KAg3ZnS3 (space group P-6c2, No. 188) by HSE06 -> computed lowest direct bandgap 1.72 eV
Bi2O2Se (space group I4/mmm, No. 139) by r2SCAN+rVV10 -> computed Eg 0.9 eV
Rb2(OH)2·H2O (space group Cm, No. 8) by r2SCAN+rVV10 -> atomic volume 13 A^3/atom
FeTiCl5 (space group C2/m, No. 12) by r2SCAN+U+rVV10 -> ΔHf -1.6 eV atom⁻¹
NbOCl2 (space group C2) by diffusion Monte Carlo on cohesion (with LDA's fixed nodes) -> atomisation energy per atom calculated with diffusion QMC 5.14 eV atom⁻¹
LuVB4 (space group Cmmm) by r2SCAN, from the elastic constants -> compressional wave speed in the polycrystal 8.03 km/s, vt (polycrystal) 5.20 km/s, ΘD (elastic) 797 K
Al2SnO5 (space group C2/c, No. 15) by r²SCAN -> calculated density 5.25 g/cm³, E_compound − E_competing phases 61 meV atom⁻¹, E_coh per atom 5.79 eV atom⁻¹
NaVSi2O6 (space group Pbcn, No. 60) by r2SCAN+U -> largest atom-resolved magnetic moment 1.52 Bohr magnetons, saturation magnetic polarisation Js 0.00 T, magnetic energy difference ΔE = E_other − EFM (lowest-energy other order) -8 meV per magnetic atom
YHf2SbO8 (space group P1, No. 1) by GGA-PBEsol -> computed lowest direct bandgap 3.34 eV
Zr2TiS6 (space group P-31m, No. 162) by r2SCAN+D4 -> calculated density 3.55 g/cm³, E_compound − E_competing phases 18 meV atom⁻¹
Cr2MnFe2B2 (space group Amm2, No. 38) by r²SCAN -> total magnetic moment per atom 1.1 Bohr magnetons per atom
Mn3FeO8 (space group Cmmm) by r2SCAN+U -> largest atom-resolved magnetic moment 3.50 Bohr magnetons, saturation magnetic polarisation Js 0.00 T, Fermi-level spin polarization magnitude 0.0 %, magnetic energy difference ΔE = E_other − EFM (lowest-energy other order) -20.9 meV per magnetic atom
LiLuW2O8 (space group P2/c) by r2SCANh -> total magnetic moment per atom 0.0 Bohr magnetons per atom
Li2SiAs2 (space group P2_12_12_1, No. 19) by r²SCAN -> total magnetic moment per atom 0.0 Bohr magnetons per atom
Ba2IBrF2 (space group P4mm) by r²SCAN -> calculated density 5.21 g/cm³, E_compound − E_competing phases 10 meV atom⁻¹, E_coh per atom 4.71 eV atom⁻¹
CsCuO2 (space group Fd-3m, No. 227) by r2SCAN+rVV10 -> atomic volume 18 A^3/atom [measured: CsCuO2 (Cmcm): volume = 21.59 Å³/atom (diffraction)]
LuTaO4 (space group I4_1md, No. 109) by r2SCANh -> computed lowest direct bandgap 5.00 eV, calculated density 9.14 g/cm³, E_compound − E_competing phases 82 meV atom⁻¹ [measured: LuTaO4 (phase not stated): density = 9.75 g/cm³]
Ca2FeN2 (space group C2/m, No. 12) by r²SCAN -> calculated density 3.49 g/cm³, E_compound − E_competing phases -27 meV atom⁻¹, E_coh per atom 4.58 eV atom⁻¹
Rb2CuInBr6 (space group I4/m, No. 87) by HSE06 -> computed Eg 0.9 eV
Zr2MnAl3 (space group P6_3/mmc, No. 194) by r²SCAN -> ΔHf -0.5 eV atom⁻¹
U4Re7Si6 (space group Im-3m, No. 229) by GGA-PBE -> largest atom-resolved magnetic moment 0.24 Bohr magnetons, saturation magnetic polarisation Js 0.04 T, Fermi-level spin polarization magnitude 22 %, magnetic energy difference ΔE = E_other − EFM (lowest-energy other order) 2 meV per magnetic atom
CaSiF6 (space group R-3, No. 148), non-spin-polarized by r²SCAN -> ΔHf -3.8 eV atom⁻¹ [measured: CaSiF6 (tetragonal): formation enthalpy = -2824 kJ/mol (298.15 K)]
CdRe3N6 (space group R3, No. 146) by GGA-PBE -> total magnetic moment per atom 0.0 Bohr magnetons per atom
NdThGeP (space group I41md) by GGA-PBEsol (remark: 4f moments left out) -> total magnetic moment per atom 0.0 Bohr magnetons per atom
LuCoGe2 (space group Cmcm, No. 63) by r²SCAN -> ΔHf -0.5 eV atom⁻¹
MnNi4In (space group P6_3mc, No. 186) by r²SCAN -> ΔHf -0.1 eV atom⁻¹
KVO3 (space group C2/c, No. 15) by GGA-PBEsol -> ΔHf -2.4 eV atom⁻¹ [measured: KVO3 (orthorhombic, Pbcm): formation enthalpy = -1170 kJ/mol]
Li3PS4 (space group Pmn2_1, No. 31) by r²SCAN -> total magnetic moment per atom 0.0 Bohr magnetons per atom
NSCl (space group Immm, No. 71) by r2SCAN+rVV10 -> total magnetic moment per atom 0.0 Bohr magnetons per atom
CsAuTe (space group R-3c, No. 167) by r2SCAN+rVV10 -> total magnetic moment per atom 0.0 Bohr magnetons per atom
HgZn2F6 (space group Pmn21) by r²SCAN -> atomic volume 13 A^3/atom
PbSiAs2 (space group I-42d, No. 122) by r²SCAN -> atomic volume 25 A^3/atom